Computed values

According to r²SCAN+U, Ti2NiO5 (#63) has a density of 4.29 g/cm³ and an energy above competing phases of 34 meV/atom.

At the DFT-r2SCAN level, Al35AuN36 (#156) shows a formation energy of -1.5 eV per atom.

At the DFT-r2SCAN level, Y2Cd (P63/mmc) shows a volume of 28 Å³ per atom.

According to DFT-r2SCAN, Lu2H3 (#132) has a formation energy of -0.7 eV per atom.

According to DFT-r2SCAN, the (103) surface of chalcopyrite CdSiAs2 (I-42d) has a surface energy of 0.8 J/m².

At the DFT-r2SCAN level, Pb2TeSe (#166) shows a calculated band gap of 0.9 eV. When PbSe0.5Te0.5 (alloy, Fm-3m) is measured, the band gap is 0.3 eV (300 K, optical gap).

According to HSE06+D3, In2CuAsTe2 (#119) has a formation energy of -0.3 eV per atom.

According to DFT-r2SCAN, HgAg2GeSeS3 (#7) has a density of 5.76 g/cm³, an energy above competing phases of 8 meV/atom and a cohesive energy of 2.95 eV/atom.

According to DFT-r2SCAN, a (111)-oriented Pt3Te2 surface (#63) has a surface energy of 0.1 J/m².

According to r²SCAN+rVV10, a (110)-oriented InCd2LiTe4 surface (#121) has a surface energy of 0.4 J/m².

According to DFT-r2SCAN, VIr7Mg8F48 (#148) (remark: the magnetic order is undecided) has a magnetic moment of 0.1 μB per atom.

At the r²SCAN+rVV10 level, Cs4Mg3Cl10 (Cmce) shows a formation energy of -2.3 eV per atom.

At the DFT-r2SCAN level, a (201)-oriented Ce2Te3 surface (#62) (remark: perhaps lowered by a distortion) shows a surface energy of 0.5 J/m².

At the r²SCAN with the RPA's correction level, neutral v_O in huanzalaite (WMgO4) shows an energy of a vacancy of O with the RPA's correction of 5.60 eV.

According to DFT-r2SCAN, Al3Co2Lu3 (#63) has a volume of 19 Å³ per atom.

At the r²SCAN+rVV10 level, CsCdN3O6 (#146) shows a bulk modulus of 39 GPa.

At the DFT-r2SCAN level, RuZrSi (#189) shows a shear modulus of 108 GPa and a Young's modulus of 276 GPa.

According to DFT-r2SCAN, a (10-10)-oriented Rh2CaSi surface (#194) has a surface energy of 1.6 J/m².

At the DFT-r2SCAN level, a (001)-oriented PtIrLa3 surface (#12) shows a work function of 2.6 eV.

According to r²SCAN+rVV10, In4Au2Yb (#11) has an elongation of the equilibrium shape of 1.03, a flatness of the equilibrium shape of 1.04, a share of the equilibrium shape on its main form of face of 16 %, a mean surface energy of the equilibrium shape of 0.977 J/m², a formation energy of a 5 nm particle of -0.318 eV per atom and a sphericity of the equilibrium shape of 0.95.

According to DD-r²SCANH with spin-orbit coupling, Ba6Si2O (#14) has a calculated band gap of 0.3 eV.

According to HSE06+D3, ZrAg2Cs2Te4 (#21) has a magnetic moment of 0.0 μB per atom.

At the r²SCAN+rVV10 level, Hg8Zn3MnTe12 (P1) shows a formation energy of -0.3 eV per atom.

At the DFT-HSE06 level, LaY3Sc4O12 (Pm) shows a magnetic moment of 0.0 μB per atom.